First-principles data

| formula | space group | system | functional | remark | result | experiment |
|---|---|---|---|---|---|---|
| rhombohedral BiP (11-20) | R3m, No. 160 | 12.2 Å film | PW91 | doubtful: it includes the strain energy of another functional's geometry | surface energy γ 0.41 J/m2 | - |
| eta-AuSn$_4$ | Ccce, No. 68 | Ag$_{Au}$, 16.7% Ag | PBE+D3 | - | average DOS within approximately ±0.4 eV of the Fermi level 0.421 states/eV per atom | - |
| hexagonal BN | P-6m2, No. 187 | two-dimensional structure, 3 layers | DFT (LDA) | - | calculated band gap E$_g$ 4.27 eV | BN (P-6m2): optical gap 5.83 eV (film, 1 layer, UV-vis absorption) |
| W2MoS4Se2 | - | neutral S vacancy (site 2 of 4) in a sheet, 27-atom cell | GFN1-xTB (tight binding) | - | calculated largest gap near E$_F$ 1.122 eV; calculated occupied-unoccupied gap 1.122 eV | - |
| GaTe | - | two-dimensional structure | DFT-PBE | - | EA 3.87 eV | - |
| HfNbS4 | P-3m1 | - | DFT-PBE | - | average DOS within approximately ±0.4 eV of the Fermi level 0.349 states/eV per atom | - |
| rhombohedral Sb | - | - | DFT (r2SCAN) | doubtful | average DOS within approximately ±0.4 eV of the Fermi level 0.139 states/eV per atom | - |
| V2TaNbS8 | Immm | - | DFT-PBE | - | average DOS within approximately ±0.4 eV of the Fermi level 0.647 states/eV per atom | - |
| cubic InN (110) | F-43m, No. 216 | 5.4 Å film | DFT (LDA) | doubtful: it includes the strain energy of another functional's geometry | surface energy γ 1.60 J/m2 | - |
| trigonal MoN$_2$Ta (10-10) | P-3m1, No. 164 | 5.0 Å film | DFT-PBE | doubtful: it includes the strain energy of another functional's geometry | surface energy γ 1.91 J/m2 | - |
| triclinic NbO$_5$Ta | P1, No. 1 | vanadium substituting for tantalum (site 3 of 3), 1 in 6 | DFT (r2SCAN) | - | unit cell dimension a 6.902 angstrom; unit-cell parameter b 7.154 angstrom; c-axis length 7.228 angstrom; average distance from the dopant site to its 5 nearest neighbors 1.822 angstrom; volume change per atom -2.277 % | - |
| SiGeO4 | C2221 | (110) surface, 15.0 Å film | hybrid DFT (HSE06) | - | calculated E$_g$^dir 5.994 eV | - |
| YNiAl | P31m | Li substituting for Ni (9-fold site), 1 in 9 | rSCAN | - | average DOS within approximately ±0.4 eV of the Fermi level 0.699 states/eV per atom | - |
| GaInP2 | C2/m | - | DFT (LDA) | - | average DOS within approximately ±0.4 eV of the Fermi level 0.474 states/eV per atom | - |
| wurtzite GaN (10-10) | - | 8.3 Å film | PBE0@PBE | - | calculated band gap E$_g$ 3.57 eV | bulk GaN (2H, P63mc): band gap 3.4 eV |
| HfTe$_2$ | - | neutral V$_{Te}$ in a sheet, 36-atom cell, Te-rich | DFT (LDA) | doubtful: it includes the strain energy of another functional's geometry | formation energy 2.52 eV | - |